According to r²SCAN+rVV10, AlLiCl₄ in #82 has a density of 1.96 g/cm³ and an energy above competing phases of 5 meV/atom.
According to r²SCAN+rVV10, BeYRbS₃ in #63 has a density of 3.20 g/cm³, an energy above competing phases of 49 meV/atom and a cohesive energy of 4.87 eV/atom.
According to r²SCAN+rVV10, SbSeI in #31 has a formation energy of -0.30 eV/atom. In the lab, SbSeI (Pnma) shows a formation enthalpy of -77.31 kJ/mol (powder, 298 K, electromotive force).
According to r²SCAN, YCo4B in P6/mmm has a density of 7.54 g/cm³ and a cohesive energy of 5.07 eV/atom.
According to anisotropic Eliashberg theory in r²SCAN, PtLa₂ in #62 has a superconducting temperature by anisotropic Eliashberg theory in r2SCAN of 3.6 K.
At the HSE level, RbF₂ in #139 shows a formation energy of -1.81 eV/atom.
According to HSE, Ti₂LiNa₃O₆ in #15 has a magnetic moment of 0.00 μB/atom.
According to r²SCAN+rVV10, RaGeO₃ in #15 has a volume of 19.2 Å³/atom.
At the r²SCAN level, CsCl-type PdZr shows a volume of 18.6 Å³/atom.
At the HSE level, MgIn2SnP4 in Pmn21 shows a theoretical band gap of 1.87 eV.
According to HSE06+D3, SnS₂ in #12 has a theoretical band gap of 1.61 eV. Experiment gives SnS2 (2H) a band gap of 2.18 eV.
At the isotropic Eliashberg theory in PBEsol level, Li2AuGe in F-43m shows a superconducting temperature by isotropic Eliashberg theory of 0.6 K.